First-principles data

GeLi2O3 (#36) by HSE06 -> calculated smallest direct band-gap energy Eg,dir 5.72 eV; vs lab value: optical gap = 6.0 eV
lithium hafnium tungsten oxide (Li2HfWO6) (#146) by HSE06 -> calculated smallest direct band-gap energy Eg,dir 4.75 eV